{"formula": "Cu2Ga2Se3S", "sg": "C2", "xc": "vdW-DF3-opt2", "remark": "doubtful: it includes the strain energy of another functional's geometry", "mixing energy relative to CuGaSe2 and CuGaS2 in the I-42d structure [meV/atom]": 3.652}
{"formula": "SrCaCd", "sg": "P4/nmm", "xc": "r2SCAN+D3(BJ)", "density of electronic states g(E) within roughly 0.2 eV on either side of the Fermi level [states/eV per atom]": 0.980}
{"formula": "CuCd2GaSe4", "sg": "I-4", "case": "-2.4% biaxial strain in the (110) plane", "xc": "HSE06 hybrid DFT", "V/N [Å³/atom]": 25}
{"formula": "Sc3CuO", "sg": "Pm-3m", "xc": "DFT-LDA", "calculated bandgap energy [eV]": 0.0}
{"formula": "GaAlP2", "sg": "I-42d", "case": "+3% biaxial strain in the (001) plane, other dimensions held", "xc": "DFT (PBEsol)", "elastic strain energy [meV/atom]": 20.10, "average in-plane stress (tensile positive) [GPa]": 5.138}
{"formula": "ZnSnAsSb", "sg": "R3m", "xc": "optB88-vdW", "ΔEf [eV atom⁻¹]": -0.1}
{"formula": "CaWO4", "sg": "P2/c", "case": "+1.6% biaxial strain in the (100) plane, other dimensions held", "xc": "r2SCAN meta-GGA", "mean NN distance [Å]": 1.915, "minimum first-shell distance around O [Å]": 1.780, "d_max from O to its first coordination shell [Å]": 2.386}
{"formula": "Ta3MoAs4", "sg": "C2", "xc": "r2SCAN meta-GGA", "density ρ [g/cc]": 11.43, "mean NN distance [Å]": 2.591, "a-axis lattice constant [Å]": 4.849, "b [Å]": 11.61, "lattice constant c [Å]": 4.848, "conventional unit-cell parameter β [deg]": 90.42}
{"formula": "BaSrLa2Zn4Si4", "sg": "C2/m", "xc": "PET-OMat-S (machine-learned potential)", "bulk elastic modulus [GPa]": 58}
{"formula": "Ti5NbCN5", "sg": "P3m1", "xc": "HSE03", "V/N [Å³/atom]": 10}
{"formula": "Pt5AgP", "sg": "P4/mmm", "xc": "OFR2", "V/N [Å³/atom]": 15}
{"formula": "ScNbO4", "sg": "C2/c", "xc": "r2SCAN meta-GGA", "calculated bandgap energy [eV]": 3.8, "experiment": "ScNbO4 (monoclinic wolframite-type, P2/c): band gap 4.8 eV (powder, UV-vis diffuse reflectance)"}